Calculated properties

[DFT (r2SCAN)] Ru₆AlSi [P4/mmm] (remark: without LO-TO splitting): highest zone-center phonon frequency = 295 cm-1
[DFT (r2SCAN)] Ba3CaSe4 [Cmmm] (remark: without LO-TO splitting): highest zone-center phonon frequency = 170 cm-1
[PET-OMat-S+D3(BJ) (machine-learned potential)] Cd₂Zn₃SSe₄ [R3m], (112̄0) biaxial strain, ε = -1.5% (remark: without LO-TO splitting): highest zone-center phonon frequency = 323 cm-1
[MACE-MPA-0 (machine-learned potential)] Zr₂Fe₂Sn [Cmmm] (remark: without LO-TO splitting): highest zone-center phonon frequency = 192 cm-1
[rigid-ion Morse (force field)] cubic monocalcium silicate perovskite, (110) biaxial strain, ε = +1.5% (remark: without LO-TO splitting): highest zone-center phonon frequency = 828 cm-1
[DFT (LDA)] WSi [P4/nmm], +2% [100] uniaxial strain, lateral dimensions fixed (remark: without LO-TO splitting): highest zone-center phonon frequency = 377 cm-1
[PET-OMAD-S (machine-learned potential)] BeCu₄S₄Te [R3m] (remark: without LO-TO splitting): highest zone-center phonon frequency = 527 cm-1
[hybrid DFT (HSE06)] In₃S₂ [R3̄m] (remark: without LO-TO splitting): highest zone-center phonon frequency = 247 cm-1
[DFT (r2SCAN)] Al₅PSb₄ [R3m], P = 4.5 GPa (remark: without LO-TO splitting): highest zone-center phonon frequency = 452 cm-1
[BEEF-vdW] hcp Au [P63/mmc] (remark: without LO-TO splitting): highest zone-center phonon frequency = 127 cm-1
[MACE-MPA-0 (machine-learned potential)] Ba₂TlInBr₅Cl [P1] (remark: without LO-TO splitting): highest zone-center phonon frequency = 169 cm-1
[DFT (r2SCAN)] Nb₃Au₂ [I4/mmm], under uniaxial strain of +1.5% in the [100] direction (remark: without LO-TO splitting): highest zone-center phonon frequency = 246 cm-1
[DFT (r2SCAN)] FeB-type titanium monosilicide [Pnma] (remark: without LO-TO splitting): highest zone-center phonon frequency = 464 cm-1
[rVV10] 2H-chromium disulfide [P6₃/mmc], [112̄0]–[0001] shear strain: +3.6% (remark: without LO-TO splitting): highest zone-center phonon frequency = 488 cm-1
[DFT (r2SCAN)] gamma-dinickel orthosilicate, (110) biaxial strain, ε = -1.6% (remark: without LO-TO splitting): highest zone-center phonon frequency = 854 cm-1; vs expt.: unstrained Ni2SiO4 (spinel, Fd-3m): highest zone-centre phonon 849 cm⁻¹ (Raman)
[DFT (r2SCAN)] K2NaInBr4 [P2/m] (remark: without LO-TO splitting): highest zone-center phonon frequency = 147 cm-1
[PET-OMat-S (machine-learned potential)] ZrVGa [I4/mmm] (remark: without LO-TO splitting): highest zone-center phonon frequency = 263 cm-1
[DFT (PBEsol)] Ti₂S [P6₃/mmc] (remark: without LO-TO splitting): highest zone-center phonon frequency = 371 cm-1
[PET-MAD-S 1.6 (machine-learned potential)] TiV3 [Fm-3m] (remark: without LO-TO splitting): highest zone-center phonon frequency = 252 cm-1
[PET-MAD-S 1.6 (machine-learned potential)] Ta7Pt [I4/mmm], -0.5% uniaxial strain along [100] (remark: without LO-TO splitting): highest zone-center phonon frequency = 167 cm-1
[DFT (r2SCAN)] In₂Al₃PAs₄ [I4̄m2], [001]–[100] shear strain: +2.4% (remark: without LO-TO splitting): highest zone-center phonon frequency = 412 cm-1
[hybrid DFT (HSE06)] distrontium copper trioxide [Immm], under uniaxial strain of +2% in the [001] direction (remark: without LO-TO splitting): highest zone-center phonon frequency = 539 cm-1
[HSE12s] Zr₂S [P3̄m1] (remark: without LO-TO splitting): highest zone-center phonon frequency = 375 cm-1
[hybrid DFT (HSE06)] HgSe [P3221], -0.75% uniaxial strain along [1-100] (remark: without LO-TO splitting): highest zone-center phonon frequency = 238 cm-1; vs expt.: unstrained HgSe (F-43m): highest zone-centre phonon 132 cm⁻¹ (far-infrared reflectivity)
[DFT (PBEsol)] CaPbSe₂ [R3̄m] (remark: without LO-TO splitting): highest zone-center phonon frequency = 197 cm-1
[hybrid DFT (HSE06)] YHOSe [P21/m], -1.5% biaxial strain in the (001) plane (remark: without LO-TO splitting): highest zone-center phonon frequency = 3702 cm-1
[DFT (PBEsol)] Sr₃GeN₃ [R3̄] (remark: without LO-TO splitting): highest zone-center phonon frequency = 579 cm-1
[AM05] YPd2Sn [Fm-3m], at 2.5 GPa (remark: without LO-TO splitting): highest zone-center phonon frequency = 182 cm-1
[rVV10] F [R-3m] (remark: without LO-TO splitting): highest zone-center phonon frequency = 932 cm-1
[DFT (r2SCAN)] GaBP₂ [P3m1], under uniaxial strain of +1% in the [11̄00] direction (remark: without LO-TO splitting): highest zone-center phonon frequency = 713 cm-1
[DFT (PBEsol)] CoNiAl₅ [Cm] (remark: without LO-TO splitting): highest zone-center phonon frequency = 419 cm-1
[HSE06+D3] boron(III) chloride [P6₃/m], P = 2 GPa (remark: without LO-TO splitting): highest zone-center phonon frequency = 958 cm-1